DFT results

FeBi<sub>2</sub>O<sub>6</sub> [Pnnm, #58], external pressure of 20 GPa by PBEsol+DMFT → long-time d-shell moment in the paramagnet (maximum over sites) 1.328 μ_B, largest equal-time local magnetic moment of any d shell 1.909 μ_B, effective mass enhancement 2.394
SrCaIn2Al2Te8 [P422, no. 89] by HSE06 → calculated band-gap energy 1.35 eV
Zn2InSb2 [I4/mmm], +2.4% biaxial strain in the (110) plane by WC → DOS near E<sub>F</sub> (about ±0.2 eV) 0.343 states/eV per atom, strain energy 2.570 meV atom⁻¹, mean in-plane stress σ<sub>∥</sub> (positive = tensile) 0.882 GPa
Ba2ZnAl [Imm2] by r2SCAN+SOC → mean Fermi speed 3.863 10⁵ m/s
CsLaSTe [R3m, #160] by HSE06 → ΔH<sub>f</sub> -1.86 eV per atom
Ga<sub>3</sub>AlAsBi<sub>3</sub> [Pmm2, #25] by vdW-DF3-opt1 → DOS near E<sub>F</sub> (about ±0.2 eV) 0.072 states/eV per atom
Ba<sub>4</sub>YAsO<sub>8</sub> [Cmmm, #65] by MVS → hole conductivity effective mass (directional harmonic mean) 2.488 m0
Au<sub>5</sub>NiAs [P4/mmm, #123] by PBEsol → DOS near E<sub>F</sub> (about ±0.2 eV) 0.578 states/eV per atom, single-crystal elastic constant C11 166.7 GPa, single-crystal elastic constant C12 129.2 GPa, single-crystal elastic constant C13 126.3 GPa, single-crystal elastic constant C33 157.5 GPa, single-crystal elastic constant C44 31.82 GPa
C4H10 [P21/c], at 3 GPa by HISS (remark: doubtful) → hole conductivity effective mass (directional harmonic mean) 4.786 m0
TaVMo [Imma], +3.6% shear strain between [010] and [001] by HSE06 → DOS near E<sub>F</sub> (about ±0.2 eV) 0.359 states/eV per atom, strain energy 5.713 meV atom⁻¹, shearing stress 3.233 GPa
WV2O6 [C2], spins ferromagnetic by HSE06 (remark: doubtful) → calculated band-gap energy 0.65 eV
wurtzite ZnTe, -1% strain applied along the [11-20] axis by rMGGAC → electron band mass 0.24 m0 [lab value: unstrained ZnTe (F-43m): electron mass = 0.13 m_e]
NbS<sub>2</sub> [Pa-3, #205] by r2SCAN+D3(BJ) → theoretical density 4.692 g/cc, mean distance to the closest neighbouring atom 2.482 Å, cell length a 6.058 Å, minimum distance from Nb to any other atom 2.482 Å [lab value: NbS2 (phase not stated): density = 4.4 g/cm³]
BiVF<sub>6</sub> [R-3, #148] by PBEsol+SOC → magnetization M 0.25 μB/atom
Ir<sub>3</sub>Si [I4/mcm, #140], +4.5% equibiaxial strain in (001) by vdW-DF-C09 → DOS near E<sub>F</sub> (about ±0.2 eV) 0.892 states/eV per atom
YIn2Ga2As5 [Immm] by r2SCAN → theoretical density 6.305 g/cc, mean distance to the closest neighbouring atom 2.720 Å, cell length a 3.901 Å, unit-cell parameter b 5.689 Å, lattice constant c 19.76 Å, mean distance d<sub>avg</sub> of the 6 nearest atoms from the As site 2.802 Å